Computed values

formula & symmetry & system & functional & result & observed \\
\hline
Ba5Al9 & R-3m & - & DFT (r2SCAN) & mass per unit volume 3.94 g/cm^3; energy relative to competing phases 21 meV per atom; cohesive energy E$_{c}$ 3.31 eV/atom; DOS at E$_{F}$ 0.34 per eV per atom & - \\
orthorhombic RbCsSe$_{3}$ & Cmc2$_{1}$, no. 36 & - & DFT (r2SCAN) & formation energy from the elements -0.98 eV/atom & - \\
LiAg2BiNiO5 & Cmcm & - & r2SCAN+U & magnetic moment 0.00 Bohr magnetons per atom & - \\
CsGa3 & I-4m2 & - & DFT (r2SCAN) & magnetic moment 0.00 Bohr magnetons per atom & - \\
tetragonal PbNi$_{2}$Ca & P4mm, no. 99 & double counting: fixed, kelvin: 600 & PBEsol+DMFT at 600 K with a fixed double counting, paramagnetic & paramagnetic DMFT band gap 0.0 eV; effective mass enhancement from dynamical mean-field theory 1.8; γ$_{DMFT}$ per f.u. 27.8 mJ/(mol K²); max. long-lived local moment m$_{z}$ (DMFT, PM phase) 0.3 μ_B; maximum instantaneous local moment along a single axis (DMFT) 1.02 μ_B & - \\
monoclinic FeSiO$_{4}$H & Pm, no. 6 & - & DFT (r2SCAN) & modulus of rigidity 132 GPa; Young's modulus 324 GPa & - \\
double perovskite barium manganese tungstate & Fm-3m & - & r2SCAN+rVV10 & theoretical minimum direct band gap 1.54 eV & - \\
orthorhombic U$_{5}$O$_{13}$ & Pbcm, no. 57 & - & r2SCAN+U & mean atomic volume 15.6 Å^3/atom & - \\
TlFeO2 & R-3c & - & r2SCAN+U & mass per unit volume 7.52 g/cm^3; energy relative to competing phases -19 meV per atom & - \\
monoclinic CsSbO$_{2}$ & C2/c, no. 15 & - & DFT (PBE) & mass per unit volume 4.65 g/cm^3; energy relative to competing phases -44 meV per atom; cohesive energy E$_{c}$ 3.90 eV/atom & - \\
monoclinic RuPS & P2$_{1}$/c, no. 14 & - & r2SCAN+rVV10 & mean atomic volume 15.1 Å^3/atom & - \\
orthorhombic Ni$_{5}$YGe$_{3}$ & Cmcm, no. 63 & - & DFT (r2SCAN) & magnetic moment 0.00 Bohr magnetons per atom & - \\
trigonal PdNa$_{2}$C$_{2}$ & P-3m1, no. 164 & - & DFT (r2SCAN) & formation energy from the elements -0.03 eV/atom & - \\
tetragonal KBF$_{4}$ & I-4, no. 82 & - & DFT (PBE) & mean atomic volume 15.5 Å^3/atom & KBF4 (Pnma): volume = 13.90 Å³/atom (diffraction) \\
monoclinic Y$_{2}$C$_{2}$Te & C2/m, no. 12 & - & DFT (r2SCAN) & mass per unit volume 5.49 g/cm^3; energy relative to competing phases -49 meV per atom; DOS at E$_{F}$ 0.36 per eV per atom & - \\
orthorhombic GaRbH$_{2}$ & Pnma, no. 62 & - & DFT (PBE) & mean atomic volume 20.7 Å^3/atom & volume = 19.94 Å³/atom (298 K, diffraction) \\
Ra2AcBiO6 & Fm-3m & - & DFT (PBEsol) & formation energy from the elements -2.33 eV/atom & - \\
hexagonal Co$_{3}$H & P6$_{3}$22, no. 182 & transition: Curie & PBE linear response & Weiss constant θ from linear-response J$_{ij}$ 1959 K; width of the magnon spectrum calculated by linear response 1061 meV & - \\
rhombohedral YCsS$_{2}$ & R-3m, no. 166 & - & GW (G₀W₀@r2SCAN) & theoretical E$_{g}$ 3.84 eV & - \\
orthorhombic CdYCsSe$_{3}$ & Cmcm, no. 63 & - & hybrid DFT (HSE06) & theoretical minimum direct band gap 3.10 eV & optical gap = 2.54 eV (for light along the 11.1 Å axis, at an unstated temperature, by optical absorption, on a single crystal) \\
NaAgFe2O4 & P21 & - & r2SCAN+U & magnetic moment 0.00 Bohr magnetons per atom & - \\
Fe2WO6 & I4122 & - & DFT (PBE) & magnetic moment 0.00 Bohr magnetons per atom & - \\
monoclinic FeBa$_{2}$O$_{3}$ & P2$_{1}$/c, no. 14 & - & hybrid DFT (HSE06) & largest atomic magnetic moment 3.21 μ_B; J$_{s}$ 0.00 T; lowest energy among non-FM spin configurations, referenced to FM -5 meV per magnetic atom & - \\
orthorhombic Mo$_{2}$SrO$_{7}$ & Fmm2, no. 42 & - & DFT (r2SCAN) & formation energy from the elements -2.34 eV/atom & - \\